Computed values

Formula & Symmetry & Method & Mean atomic volume [Å3/atom] & measured \\
\hline
LiI & P63/mmc & PBEsol+D3(BJ) & 24.1 & LiI (Fm-3m): volume = 27.00 Å³/atom (diffraction) \\